First-principles data

PBEsol+DMFT gives orthorhombic Hf₃NiC in Cmcm a largest screened d-shell local moment in the paramagnetic phase of 0.047 μB, a largest instantaneous d-electron local moment of 1.057 μB and a mass enhancement m*/m of 1.064. HSE06 predicts that rhombohedral LaRu₁₂B₆ in R-3m has a V/N of 12 Å³ per atom. HSE06 gives orthorhombic niobium trialuminide in Pmm2 (remark: doubtful: it includes the strain energy of another functional's geometry) an energy difference ΔE with respect to the Pm-3m phase of 19.03 meV atom⁻¹. GGA-PBEsol predicts that orthorhombic Pb₅Ge₄Sn in Imm2 has an E_f of 0.3 eV per atom. PBEsol+SOC predicts that NpCuPO in P4/nmm (+0.8% uniaxial strain along [001]) has a magnetization M of 0.7 μB/atom. r²SCAN predicts that tetragonal CSi₇ in P-4m2 (uniaxial strain ∥ [110]: -3%) has a calculated bandgap of 0.0 eV. LDA gives simple cubic elemental silicon (+0.75% (001) biaxial strain) a calculated bandgap of 0.0 eV. In the lab, unstrained Si (Fd-3m) shows a band gap of 1.11 eV (300 K). GGA-PBEsol predicts that cubic Ba₄Fe in Pm-3m has an E_f of 0.4 eV per atom. MACE-MPA-0 (machine-learned potential) predicts that tetragonal Ni₅Pt₃ in I-4m2 has a polycrystalline shear modulus in the Voigt-Reuss-Hill approximation of 84.45 GPa, an aggregate Young's modulus Y (VRH) of 224.4 GPa, a C11 of 285.2 GPa, a C12 of 184.1 GPa, a C13 of 180.2 GPa and a C33 of 304.0 GPa. PBEsol+DMFT predicts that SrPd2SnP in I4mm (+2.4% biaxial strain in the (001) plane, other dimensions held) has a calculated bandgap of 0.0 eV. MACE-MPA-0 (machine-learned potential) predicts that tetragonal Rh₄NiAuZn₆ in I4/mmm has a bulk modulus B of 149 GPa. GGA-PBEsol predicts that triclinic SrVSbO₆ in P1 has a photon energy at which the absorption coefficient reaches 10 μm⁻¹ of 2.479 eV, a R at 589 nm of 20.32 %, a RI at 589 nm of 2.633, an extinction coefficient at 589 nm of 0.142 and a RI at 193 nm of 1.834. PET-MAD-S 1.6+D3(BJ) (machine-learned potential) predicts that triclinic C₁₄H₁₄N₄O₆ in P-1 (uniaxial strain ∥ [100]: +3%) (remark: without LO-TO splitting) has an ω_max(Γ) of 3460 cm-1. MS2 gives cubic Ni₂AuBi in F-43m a calculated bandgap of 0.0 eV. HSE06 gives HfPoSe4 in P2/m a calculated direct band gap of 1.724 eV. HSE06 gives tetragonal Nb₅W₄Mo in P4/mmm a bulk modulus B of 249 GPa. GGA-PBEsol gives thortveitite-type indium pyrosilicate (uniaxial strain ∥ [001]: +1.6%) an E_strain of 1.294 meV atom⁻¹ and a σ_uniaxial (tensile > 0) of 2.339 GPa. MS-B86bl predicts that hexagonal Sc₃Ir₂Ag₃ in P-62m has an E_f of -0.5 eV per atom. PET-OMAD-S (machine-learned potential) gives tetragonal Mg₄InSe₅ in I4/mmm a lowest Γ-point phonon frequency excluding acoustic modes (imaginary reported as negative) of 42.18 cm-1. GGA-PBEsol predicts that monoclinic Be₂Si₂PAs₃ in C2 has a V/N of 18 Å³ per atom. HLE16 predicts that beta-Li3N in P63/mmc (+3% shear strain between [11-20] and [1-100]) has a hole effective mass mh* harmonically averaged over directions of 1.219 mₑ. HSE06 predicts that β-Li3TaO4 in C2/c (+1% uniaxial strain along [001]) has a calculated bandgap of 6.2 eV. In the lab, unstrained Li3TaO4 (C2/c) shows a smallest direct gap of 4.85 eV (diffuse reflectance). r2SCAN+D3(BJ) gives hexagonal RuN₃O₃I in P6₃mc (keeping the RuN₃O₃Br lattice) (remark: doubtful) a hole effective mass mh* harmonically averaged over directions of 2.715 mₑ. MS0 gives tetragonal Au₂CuSb in P4/mmm a mean density of states in a window of roughly ±0.2 eV centred on EF of 0.316 states/eV per atom and a ⟨vF⟩ of 8.063 10⁵ m/s.